DFT results

At the DFT-HSE06 level, Cs2Sc2ZrTe6 (C2/m) shows a calculated minimum direct band gap of 1.53 eV, a calculated SOC-corrected band gap of 0.69 eV and a calculated minimum direct band gap with spin-orbit coupling of 1.19 eV.

At the DFT-HSE06 level, nickel gallium sulfide (C2) shows a calculated minimum direct band gap of 2.30 eV. In the lab, NiGa2S4 (P-3m1) shows a smallest direct gap of 1.71 eV (0 K, direct absorption edge against temperature).

According to DFT-HSE06, K2Be2O3 (P21/c) has a calculated minimum direct band gap of 5.30 eV and a calculated SOC-corrected band gap of 5.10 eV.

At the DFT-HSE06 level, Lu2Co(SO4)2(TeO3)2 (P-1) shows a calculated minimum direct band gap of 4.74 eV and a calculated SOC-corrected band gap of 4.58 eV.

According to DFT-HSE06, TlCaTeBr (R3m) has a calculated minimum direct band gap of 2.99 eV, a calculated SOC-corrected band gap of 2.35 eV and a calculated minimum direct band gap with spin-orbit coupling of 2.69 eV.

According to DFT-HSE06, Sr2CoUO6 (P21/c) has a calculated minimum direct band gap of 3.02 eV and a calculated SOC-corrected band gap of 2.77 eV.

According to DFT-HSE06, Cs2TlSbF6 (R3) has a calculated minimum direct band gap of 4.99 eV, a calculated SOC-corrected band gap of 4.52 eV and a calculated minimum direct band gap with spin-orbit coupling of 4.53 eV.

At the DFT-HSE06 level, ZnPd2PtO6 (Cmmm) shows a calculated minimum direct band gap of 0.23 eV, a calculated SOC-corrected band gap of 0.06 eV and a calculated minimum direct band gap with spin-orbit coupling of 0.06 eV.

At the DFT-HSE06 level, LaIrF6 (Fm-3m) shows a calculated minimum direct band gap of 4.47 eV, a calculated SOC-corrected band gap of 4.15 eV and a calculated minimum direct band gap with spin-orbit coupling of 4.19 eV.

According to DFT-HSE06, Ga2SbP (P-4m2) has a calculated minimum direct band gap of 0.86 eV, a calculated SOC-corrected band gap of 0.68 eV and a calculated minimum direct band gap with spin-orbit coupling of 0.68 eV.

According to DFT-HSE06, tetragonal perovskite SZO has a calculated minimum direct band gap of 5.30 eV and a calculated SOC-corrected band gap of 5.20 eV.

At the DFT-HSE06 level, tavorite-type lithium vanadium fluorophosphate shows a calculated minimum direct band gap of 3.40 eV.

According to r2SCAN+rVV10, Fr3K2AgSb2 (R-3m) has a calculated minimum direct band gap of 1.58 eV, a calculated SOC-corrected band gap of 1.09 eV and a calculated minimum direct band gap with spin-orbit coupling of 1.43 eV.

At the DFT-HSE06 level, La2(CN2)NCl (Cmmm) shows a calculated minimum direct band gap of 3.42 eV and a calculated SOC-corrected band gap of 2.74 eV.

At the DFT-HSE06 level, Cs2KMoF6 (Fm-3m) shows a calculated minimum direct band gap of 4.50 eV.

According to DFT-HSE06, RbK4Pu3O12 (Im-3m) has a calculated minimum direct band gap of 2.51 eV.

According to DFT-HSE06, LiCr2PaO8 (I-4m2) has a calculated minimum direct band gap of 2.36 eV and a calculated SOC-corrected band gap of 2.28 eV.

According to DFT-HSE06, Cs3Al2P3 (P21/m) has a calculated minimum direct band gap of 1.94 eV and a calculated SOC-corrected band gap of 1.94 eV.

According to DFT-HSE06, Ca2LaAgF8 (I4/mmm) has a calculated minimum direct band gap of 5.68 eV, a calculated SOC-corrected band gap of 5.43 eV and a calculated minimum direct band gap with spin-orbit coupling of 5.48 eV.

At the GW (G0W0@r2SCAN) level, downeyite (selenium dioxide) shows a calculated minimum direct band gap of 6.11 eV, a VBM quasiparticle weight Z of 0.76, a quasiparticle weight at the conduction band minimum of 0.81, a calculated SOC-corrected band gap of 5.81 eV and a calculated minimum direct band gap with spin-orbit coupling of 6.10 eV.

According to DFT-HSE06, Sr2LaPaO6 (P21/c) has a calculated minimum direct band gap of 5.56 eV, a calculated SOC-corrected band gap of 5.06 eV and a calculated minimum direct band gap with spin-orbit coupling of 5.20 eV.

At the DFT-r2SCAN level, CsAg7S4 (P4/n) shows a calculated minimum direct band gap of 0.81 eV.

At the DFT-HSE06 level, elpasolite Rb2KFeF6 shows a calculated minimum direct band gap of 6.45 eV.

According to DFT-HSE06, AcCoOsO6 (P312) has a calculated minimum direct band gap of 1.22 eV.

According to DFT-HSE06, Sr2RhH7 (C2/c) has a calculated minimum direct band gap of 3.69 eV and a calculated SOC-corrected band gap of 3.69 eV.

At the DFT-HSE06 level, PbAcAg2F8 (P-1) shows a calculated minimum direct band gap of 0.17 eV.

According to DFT-r2SCAN, Cs3Y2(NH2)9 (R-3c) has a calculated minimum direct band gap of 3.35 eV.

According to r2SCAN+rVV10, Lu2Te3 (Fddd) has a calculated minimum direct band gap of 0.78 eV and a calculated SOC-corrected band gap of 0.46 eV.

According to DFT-HSE06, C28H26N4O10S2 (P-1) has a calculated minimum direct band gap of 2.63 eV and a calculated SOC-corrected band gap of 2.63 eV.

At the DFT-HSE06 level, Mn11Ta4O21 (P-3c1) shows a calculated minimum direct band gap of 4.02 eV and a calculated SOC-corrected band gap of 3.76 eV.

According to r2SCAN+U, Tl2PbNpF8 (I-4m2) has a calculated minimum direct band gap of 2.20 eV and a calculated SOC-corrected band gap of 2.06 eV.

According to DFT-HSE06, RhV3S8 (C2) has a calculated minimum direct band gap of 0.60 eV.